Calculated properties

Crystal, Symmetry, Functional, Remark, Result, experimental value
ordered Mg0.8Zn0.2Te, #160, r2SCAN+rVV10, -, lattice thermal conductivity along a at 300 K by the Boltzmann equation in r2SCAN 9.13 W/(m K); lattice thermal conductivity along b at 300 K by the Boltzmann equation in r2SCAN 9.13 W/(m K); lattice thermal conductivity along c at 300 K by the Boltzmann equation in r2SCAN 7.69 W/(m K); free path beyond which half of the heat is carried at 300 K by the Boltzmann equation in r2SCAN 74.7 nm; mean lattice thermal conductivity with one isotope of each element at 300 K by the Boltzmann equation in r2SCAN 8.98 W/(m K); share of the heat-carrying phonons' scattering that is by four-phonon collisions at 300 K by the Boltzmann equation in r2SCAN 17.1 %, -
CaY2Te4, #10, r2SCAN+rVV10, -, lattice thermal conductivity along a at 300 K by the Boltzmann equation in r2SCAN 3.84 W/(m K); lattice thermal conductivity along b at 300 K by the Boltzmann equation in r2SCAN 4.71 W/(m K); lattice thermal conductivity along c at 300 K by the Boltzmann equation in r2SCAN 2.83 W/(m K); free path beyond which half of the heat is carried at 300 K by the Boltzmann equation in r2SCAN 25.8 nm; mean lattice thermal conductivity with one isotope of each element at 300 K by the Boltzmann equation in r2SCAN 3.73 W/(m K); share of the heat-carrying phonons' scattering that is by four-phonon collisions at 300 K by the Boltzmann equation in r2SCAN 7.0 %, -
Cs2MgSnTe4, I-42m, DFT (r2SCAN), -, lattice thermal conductivity along a at 300 K by the Boltzmann equation in r2SCAN 0.56 W/(m K); lattice thermal conductivity along b at 300 K by the Boltzmann equation in r2SCAN 0.56 W/(m K); lattice thermal conductivity along c at 300 K by the Boltzmann equation in r2SCAN 1.45 W/(m K); free path beyond which half of the heat is carried at 300 K by the Boltzmann equation in r2SCAN 10.9 nm; mean lattice thermal conductivity with one isotope of each element at 300 K by the Boltzmann equation in r2SCAN 0.87 W/(m K); share of the heat-carrying phonons' scattering that is by four-phonon collisions at 300 K by the Boltzmann equation in r2SCAN 12.4 %, -
Sr5Bi2O2, #123, DFT (r2SCAN), -, lattice thermal conductivity along a at 300 K by the Boltzmann equation in r2SCAN 2.27 W/(m K); lattice thermal conductivity along b at 300 K by the Boltzmann equation in r2SCAN 2.27 W/(m K); lattice thermal conductivity along c at 300 K by the Boltzmann equation in r2SCAN 1.93 W/(m K); free path beyond which half of the heat is carried at 300 K by the Boltzmann equation in r2SCAN 10.9 nm; mean lattice thermal conductivity with one isotope of each element at 300 K by the Boltzmann equation in r2SCAN 2.16 W/(m K); share of the heat-carrying phonons' scattering that is by four-phonon collisions at 300 K by the Boltzmann equation in r2SCAN 9.6 %, -
BiTeBr, #156, r2SCAN+D4, -, lattice thermal conductivity along a at 300 K by the Boltzmann equation in r2SCAN 3.10 W/(m K); lattice thermal conductivity along b at 300 K by the Boltzmann equation in r2SCAN 3.10 W/(m K); lattice thermal conductivity along c at 300 K by the Boltzmann equation in r2SCAN 0.68 W/(m K); share of the heat-carrying phonons' scattering that is by four-phonon collisions at 300 K by the Boltzmann equation in r2SCAN 11.3 %; free path beyond which half of the heat is carried at 300 K by the Boltzmann equation in r2SCAN 20.9 nm; mean lattice thermal conductivity with one isotope of each element at 300 K by the Boltzmann equation in r2SCAN 2.31 W/(m K), "thermal conductivity 1.3 W/(m K) (295 K, less the electrons' part, experimental lattice part)"
Tm5Pt2Te2, #64, DFT (r2SCAN), "without scattering by electrons; metallic, and in good metals electrons carry most of the heat; the lattice part leaves out scattering by electrons, so may be too high", lattice thermal conductivity along a at 300 K by the Boltzmann equation in r2SCAN 1.02 W/(m K); lattice thermal conductivity along b at 300 K by the Boltzmann equation in r2SCAN 1.10 W/(m K); lattice thermal conductivity along c at 300 K by the Boltzmann equation in r2SCAN 1.14 W/(m K); mean lattice thermal conductivity with one isotope of each element at 300 K by the Boltzmann equation in r2SCAN 1.09 W/(m K); lattice thermal conductivity in its best direction at 300 K by the Boltzmann equation in r2SCAN 1.14 W/(m K), -
AgMgInTe3, #8, r2SCAN+rVV10, -, lattice thermal conductivity along a at 300 K by the Boltzmann equation in r2SCAN 1.67 W/(m K); lattice thermal conductivity along b at 300 K by the Boltzmann equation in r2SCAN 2.05 W/(m K); lattice thermal conductivity along c at 300 K by the Boltzmann equation in r2SCAN 1.56 W/(m K); free path beyond which half of the heat is carried at 300 K by the Boltzmann equation in r2SCAN 53.9 nm; mean lattice thermal conductivity with one isotope of each element at 300 K by the Boltzmann equation in r2SCAN 1.78 W/(m K); share of the heat-carrying phonons' scattering that is by four-phonon collisions at 300 K by the Boltzmann equation in r2SCAN 31.2 %, -
Ag2InGaO4, P-3m1, DFT (r2SCAN), -, lattice thermal conductivity along a at 300 K by the Boltzmann equation in r2SCAN 11.34 W/(m K); lattice thermal conductivity along b at 300 K by the Boltzmann equation in r2SCAN 11.34 W/(m K); lattice thermal conductivity along c at 300 K by the Boltzmann equation in r2SCAN 17.68 W/(m K); free path beyond which half of the heat is carried at 300 K by the Boltzmann equation in r2SCAN 49.4 nm; mean lattice thermal conductivity with one isotope of each element at 300 K by the Boltzmann equation in r2SCAN 13.56 W/(m K); share of the heat-carrying phonons' scattering that is by four-phonon collisions at 300 K by the Boltzmann equation in r2SCAN 13.2 %, -
Cu3Ga3Te4Se2, #5, r2SCAN+rVV10, -, lattice thermal conductivity along a at 300 K by the Boltzmann equation in r2SCAN 7.34 W/(m K); lattice thermal conductivity along b at 300 K by the Boltzmann equation in r2SCAN 7.58 W/(m K); lattice thermal conductivity along c at 300 K by the Boltzmann equation in r2SCAN 7.54 W/(m K); free path beyond which half of the heat is carried at 300 K by the Boltzmann equation in r2SCAN 150.0 nm; mean lattice thermal conductivity with one isotope of each element at 300 K by the Boltzmann equation in r2SCAN 7.58 W/(m K); share of the heat-carrying phonons' scattering that is by four-phonon collisions at 300 K by the Boltzmann equation in r2SCAN 13.9 %, -
Na2PtO2, Immm, DFT (r2SCAN), -, lattice thermal conductivity along a at 300 K by the Boltzmann equation in r2SCAN 47.49 W/(m K); lattice thermal conductivity along b at 300 K by the Boltzmann equation in r2SCAN 9.68 W/(m K); lattice thermal conductivity along c at 300 K by the Boltzmann equation in r2SCAN 6.67 W/(m K); free path beyond which half of the heat is carried at 300 K by the Boltzmann equation in r2SCAN 49.6 nm; mean lattice thermal conductivity with one isotope of each element at 300 K by the Boltzmann equation in r2SCAN 21.39 W/(m K); share of the heat-carrying phonons' scattering that is by four-phonon collisions at 300 K by the Boltzmann equation in r2SCAN 12.7 %, -
ThOS, #129, DFT (r2SCAN), -, lattice thermal conductivity along a at 300 K by the Boltzmann equation in r2SCAN 11.79 W/(m K); lattice thermal conductivity along b at 300 K by the Boltzmann equation in r2SCAN 11.79 W/(m K); lattice thermal conductivity along c at 300 K by the Boltzmann equation in r2SCAN 6.84 W/(m K); free path beyond which half of the heat is carried at 300 K by the Boltzmann equation in r2SCAN 41.2 nm; mean lattice thermal conductivity with one isotope of each element at 300 K by the Boltzmann equation in r2SCAN 10.18 W/(m K); share of the heat-carrying phonons' scattering that is by four-phonon collisions at 300 K by the Boltzmann equation in r2SCAN 3.9 %, -
NaAsTeO6, #163, DFT (r2SCAN), -, lattice thermal conductivity along a at 300 K by the Boltzmann equation in r2SCAN 18.90 W/(m K); lattice thermal conductivity along b at 300 K by the Boltzmann equation in r2SCAN 18.90 W/(m K); lattice thermal conductivity along c at 300 K by the Boltzmann equation in r2SCAN 1.52 W/(m K); free path beyond which half of the heat is carried at 300 K by the Boltzmann equation in r2SCAN 56.6 nm; mean lattice thermal conductivity with one isotope of each element at 300 K by the Boltzmann equation in r2SCAN 13.30 W/(m K); share of the heat-carrying phonons' scattering that is by four-phonon collisions at 300 K by the Boltzmann equation in r2SCAN 11.1 %, -
MgMnTe2, P-4m2, DFT (r2SCAN), without scattering by spins, lattice thermal conductivity along a at 300 K by the Boltzmann equation in r2SCAN 12.23 W/(m K); lattice thermal conductivity along b at 300 K by the Boltzmann equation in r2SCAN 12.23 W/(m K); lattice thermal conductivity along c at 300 K by the Boltzmann equation in r2SCAN 13.14 W/(m K); mean lattice thermal conductivity with one isotope of each element at 300 K by the Boltzmann equation in r2SCAN 12.93 W/(m K); lattice thermal conductivity in its best direction at 300 K by the Boltzmann equation in r2SCAN 13.14 W/(m K), -
As2S3, #14, r2SCAN+rVV10, -, lattice thermal conductivity along a at 300 K by the Boltzmann equation in r2SCAN 3.00 W/(m K); lattice thermal conductivity along b at 300 K by the Boltzmann equation in r2SCAN 0.98 W/(m K); lattice thermal conductivity along c at 300 K by the Boltzmann equation in r2SCAN 6.08 W/(m K); free path beyond which half of the heat is carried at 300 K by the Boltzmann equation in r2SCAN 24.1 nm; mean lattice thermal conductivity with one isotope of each element at 300 K by the Boltzmann equation in r2SCAN 3.47 W/(m K); share of the heat-carrying phonons' scattering that is by four-phonon collisions at 300 K by the Boltzmann equation in r2SCAN 8.0 %, "As2S3 (amorphous): thermal conductivity 0.16 W/(m K) (283 K), thermal conductivity 0.17 W/(m K) (300 K)"
ordered In0.875Al0.125As, #216, r2SCAN+rVV10, -, lattice thermal conductivity along a at 300 K by the Boltzmann equation in r2SCAN 15.68 W/(m K); lattice thermal conductivity along b at 300 K by the Boltzmann equation in r2SCAN 15.68 W/(m K); lattice thermal conductivity along c at 300 K by the Boltzmann equation in r2SCAN 15.68 W/(m K); free path beyond which half of the heat is carried at 300 K by the Boltzmann equation in r2SCAN 294.3 nm; mean lattice thermal conductivity with one isotope of each element at 300 K by the Boltzmann equation in r2SCAN 15.71 W/(m K); share of the heat-carrying phonons' scattering that is by four-phonon collisions at 300 K by the Boltzmann equation in r2SCAN 18.7 %, -
Ba3Co(CN)3, P63/m, DFT (r2SCAN), -, lattice thermal conductivity along a at 300 K by the Boltzmann equation in r2SCAN 2.08 W/(m K); lattice thermal conductivity along b at 300 K by the Boltzmann equation in r2SCAN 2.08 W/(m K); lattice thermal conductivity along c at 300 K by the Boltzmann equation in r2SCAN 4.18 W/(m K); free path beyond which half of the heat is carried at 300 K by the Boltzmann equation in r2SCAN 43.7 nm; mean lattice thermal conductivity with one isotope of each element at 300 K by the Boltzmann equation in r2SCAN 2.79 W/(m K); share of the heat-carrying phonons' scattering that is by four-phonon collisions at 300 K by the Boltzmann equation in r2SCAN 16.0 %, -
Ca3AlSb3, #62, DFT (r2SCAN), -, lattice thermal conductivity along a at 300 K by the Boltzmann equation in r2SCAN 1.53 W/(m K); lattice thermal conductivity along b at 300 K by the Boltzmann equation in r2SCAN 2.54 W/(m K); lattice thermal conductivity along c at 300 K by the Boltzmann equation in r2SCAN 1.02 W/(m K); free path beyond which half of the heat is carried at 300 K by the Boltzmann equation in r2SCAN 23.9 nm; mean lattice thermal conductivity with one isotope of each element at 300 K by the Boltzmann equation in r2SCAN 1.71 W/(m K); share of the heat-carrying phonons' scattering that is by four-phonon collisions at 300 K by the Boltzmann equation in r2SCAN 5.3 %, -
Cu2HgSiTe3Se, #8, r2SCAN+rVV10, -, lattice thermal conductivity along a at 300 K by the Boltzmann equation in r2SCAN 1.95 W/(m K); lattice thermal conductivity along b at 300 K by the Boltzmann equation in r2SCAN 1.98 W/(m K); lattice thermal conductivity along c at 300 K by the Boltzmann equation in r2SCAN 1.77 W/(m K); free path beyond which half of the heat is carried at 300 K by the Boltzmann equation in r2SCAN 91.3 nm; mean lattice thermal conductivity with one isotope of each element at 300 K by the Boltzmann equation in r2SCAN 1.87 W/(m K); share of the heat-carrying phonons' scattering that is by four-phonon collisions at 300 K by the Boltzmann equation in r2SCAN 21.0 %, -
Pr6MoO12, R-3, DFT (r2SCAN), -, lattice thermal conductivity along a at 300 K by the Boltzmann equation in r2SCAN 2.86 W/(m K); lattice thermal conductivity along b at 300 K by the Boltzmann equation in r2SCAN 2.86 W/(m K); lattice thermal conductivity along c at 300 K by the Boltzmann equation in r2SCAN 3.64 W/(m K); free path beyond which half of the heat is carried at 300 K by the Boltzmann equation in r2SCAN 40.1 nm; mean lattice thermal conductivity with one isotope of each element at 300 K by the Boltzmann equation in r2SCAN 3.12 W/(m K); share of the heat-carrying phonons' scattering that is by four-phonon collisions at 300 K by the Boltzmann equation in r2SCAN 6.6 %, -
ordered Sr0.8Ca0.2O, #87, DFT (r2SCAN), -, lattice thermal conductivity along a at 300 K by the Boltzmann equation in r2SCAN 6.32 W/(m K); lattice thermal conductivity along b at 300 K by the Boltzmann equation in r2SCAN 6.32 W/(m K); lattice thermal conductivity along c at 300 K by the Boltzmann equation in r2SCAN 6.69 W/(m K); free path beyond which half of the heat is carried at 300 K by the Boltzmann equation in r2SCAN 79.0 nm; mean lattice thermal conductivity with one isotope of each element at 300 K by the Boltzmann equation in r2SCAN 6.45 W/(m K); share of the heat-carrying phonons' scattering that is by four-phonon collisions at 300 K by the Boltzmann equation in r2SCAN 9.2 %, -
ordered In0.5GaAl0.5O3, #15, DFT (r2SCAN), -, lattice thermal conductivity along a at 300 K by the Boltzmann equation in r2SCAN 10.39 W/(m K); lattice thermal conductivity along b at 300 K by the Boltzmann equation in r2SCAN 12.34 W/(m K); lattice thermal conductivity along c at 300 K by the Boltzmann equation in r2SCAN 16.61 W/(m K); free path beyond which half of the heat is carried at 300 K by the Boltzmann equation in r2SCAN 117.9 nm; mean lattice thermal conductivity with one isotope of each element at 300 K by the Boltzmann equation in r2SCAN 13.24 W/(m K); share of the heat-carrying phonons' scattering that is by four-phonon collisions at 300 K by the Boltzmann equation in r2SCAN 3.6 %, -
Na2MgSiO4, #7, DFT (r2SCAN), -, lattice thermal conductivity along a at 300 K by the Boltzmann equation in r2SCAN 5.70 W/(m K); lattice thermal conductivity along b at 300 K by the Boltzmann equation in r2SCAN 5.00 W/(m K); lattice thermal conductivity along c at 300 K by the Boltzmann equation in r2SCAN 6.66 W/(m K); free path beyond which half of the heat is carried at 300 K by the Boltzmann equation in r2SCAN 47.4 nm; mean lattice thermal conductivity with one isotope of each element at 300 K by the Boltzmann equation in r2SCAN 6.04 W/(m K); share of the heat-carrying phonons' scattering that is by four-phonon collisions at 300 K by the Boltzmann equation in r2SCAN 9.8 %, -
Hf3SiO8, P-43m, DFT (r2SCAN), -, lattice thermal conductivity along a at 300 K by the Boltzmann equation in r2SCAN 6.40 W/(m K); lattice thermal conductivity along b at 300 K by the Boltzmann equation in r2SCAN 6.40 W/(m K); lattice thermal conductivity along c at 300 K by the Boltzmann equation in r2SCAN 6.40 W/(m K); free path beyond which half of the heat is carried at 300 K by the Boltzmann equation in r2SCAN 18.6 nm; mean lattice thermal conductivity with one isotope of each element at 300 K by the Boltzmann equation in r2SCAN 6.42 W/(m K); share of the heat-carrying phonons' scattering that is by four-phonon collisions at 300 K by the Boltzmann equation in r2SCAN 9.1 %, -
kesterite Cu2ZnSnSe4, #82, DFT (r2SCAN), without scattering by electrons, lattice thermal conductivity along a at 300 K by the Boltzmann equation in r2SCAN 7.14 W/(m K); lattice thermal conductivity along b at 300 K by the Boltzmann equation in r2SCAN 7.14 W/(m K); lattice thermal conductivity along c at 300 K by the Boltzmann equation in r2SCAN 7.48 W/(m K); mean lattice thermal conductivity with one isotope of each element at 300 K by the Boltzmann equation in r2SCAN 7.32 W/(m K); lattice thermal conductivity in its best direction at 300 K by the Boltzmann equation in r2SCAN 7.48 W/(m K), thermal conductivity 3.2 W/(m K)